Within MACE-MPA-0 (machine-learned potential), rock salt AgCl (Fm-3m) (biaxially strained by +0.8% in the (111) plane) is found to have a mean atomic volume of 22.3 Å³/atom. Experimentally, unstrained AgCl (Fm-3m) has a volume of 21.33 Å³/atom (diffraction).
Within PET-OMat-S (machine-learned potential), InBP2 (P-4m2) is found to have a mean atomic volume of 18.0 Å³/atom.
cubic perovskite CaHfO3 (Pm-3m) was studied in DFT (r2SCAN), where its mean atomic volume equals 13.5 Å³/atom.
NaCl-type LaS was studied in WC, where its mean atomic volume equals 24.5 Å³/atom. In experiments on it, the volume is 25.08 Å³/atom (diffraction).
BiMn2SbO6 (Cm) was studied in DFT (PBE), where its mean atomic volume equals 13.1 Å³/atom.
Within PET-OMAD-S+D3(BJ) (machine-learned potential), Mo2SSe3 (P3m1) is found to have a mean atomic volume of 18.0 Å³/atom.
Within SevenNet-l3i5+D3(BJ) (machine-learned potential), AgCuI2 (P3m1) is found to have a mean atomic volume of 30.2 Å³/atom.
Within rev-vdW-DF2, Mn2P2S3Se3 (Cm) is found to have a mean atomic volume of 21.6 Å³/atom.
Within Stillinger-Weber (force field), cubic ordered CdTe0.75Se0.25 (P-43m) (biaxially strained by +1.5% in the (111) plane) is found to have a mean atomic volume of 33.0 Å³/atom.
trigonal ordered WS0.75Se1.25 (P3m1) (biaxially strained by +3% in the (0001) plane) was studied in PET-OMat-S+D3(BJ) (machine-learned potential), where its mean atomic volume equals 19.9 Å³/atom.
cubic PdNi3 (Fm-3m) (at 3 gigapascals) was studied in MEAM (force field), where its mean atomic volume equals 11.9 Å³/atom.
Within PET-OMAD-S (machine-learned potential), rhombohedral BaTiO3 is found to have a mean atomic volume of 12.8 Å³/atom. In experiments on it, the volume is 12.85 Å³/atom (diffraction).
Within PBE+U, Pb2ZnV2O8 (Cmce) is found to have a mean atomic volume of 15.8 Å³/atom.
Within DFT (PBE), hexagonal AlN (P6_3/mmc) (uniaxially strained by -0.75% along [11-20]) is found to have a mean atomic volume of 8.6 Å³/atom. When unstrained AlN (P63mc) is measured, the volume is 10.43 Å³/atom (diffraction).
trigonal NbWSe3Te (P3m1) (biaxially strained by -3% in the (0001) plane) was studied in r2SCAN+rVV10, where its mean atomic volume equals 21.6 Å³/atom.
Within SevenNet-0 (machine-learned potential), Mg5Cu2O7 (I4/mmm) is found to have a mean atomic volume of 9.6 Å³/atom.